Calculated properties

- NbRu2Al (Fm-3m): PET-OMat-S (machine-learned potential) mean atomic volume 14.9 Å³ per atom [experiment: volume = 14.43 Å³/atom (diffraction)]
- CrAl3 (I4/mmm): AM05 (remark: not the ground state) density of states within about 0.2 eV of the Fermi energy 0.591 states/eV per atom, Fermi-surface average of vF 1.948 10⁵ m/s, electron spin polarization in an energy window around EF 64.48 %, maximum local spin moment 1.075 Bohr magnetons
- AuNiSb (F-43m): MS1 mean atomic volume 17.8 Å³ per atom
- Nb9Fe2Ru (C2/m), biaxially strained by -1% in the (001) plane: r2SCAN density of states within about 0.4 eV of the Fermi energy 0.681 states/eV per atom, energy relative to the unstrained structure 3.210 meV per atom, mean in-plane stress σ∥ (positive = tensile) -3.171 GPa
- MnFe2Si (Fm-3m), +0.8% biaxial strain in the (110) plane: HSE06 calculated bandgap 0.00 eV
- SrLa (P-3m1): HSE06 calculated bandgap 0.00 eV
- GaAlSSe2 (Cc), -1.5% biaxial strain in the (001) plane: PET-MAD-S 1.6 (machine-learned potential) mean atomic volume 23.6 Å³ per atom
- B2 PtAl (Pm-3m): PET-OMat-S (machine-learned potential) (remark: without LO-TO splitting) highest optical phonon frequency at Γ 209 cm⁻¹
- Y4Sb2S3 (P-3m1): rVV10 lowest zone-center optical phonon frequency (negative if imaginary) 35.25 cm⁻¹
- PtPdTe3S (P3m1): LDA (remark: doubtful: it includes the strain energy of another functional's geometry) E_form -0.32 eV atom⁻¹
- MgNiPdAl (I4/mmm): WC density of states within about 0.4 eV of the Fermi energy 0.438 states/eV per atom
- NiAu (P4/nmm), at 6 GPa: rMS-RPBEl density of states within about 0.2 eV of the Fermi energy 0.690 states/eV per atom, Fermi-surface average of vF 3.501 10⁵ m/s, electron spin polarization in an energy window around EF -56.41 %, maximum local spin moment 0.628 Bohr magnetons
- Zr2NbIr2 (Immm): HSE06 E_form -0.72 eV atom⁻¹
- ZrTe2 (zirconium(IV) telluride) (R-3m): vdW-DF3-opt1 lowest zone-center optical phonon frequency (negative if imaginary) 98.04 cm⁻¹
- YWN3 (R3c), external pressure of 5 GPa: r2SCAN unit-cell edge length a 5.515 Å, length of lattice vector c 13.55 Å, density 8.783 g/cm³, average distance from each atom to its closest neighbor 1.966 Å, minimum first-shell distance around N 1.874 Å, largest N–ligand distance in the first coordination shell 1.874 Å
- Mn2Hg2SeTe3 (P3m1): PBEsol (remark: not the ground state) magnetic moment 1.23 μB per atom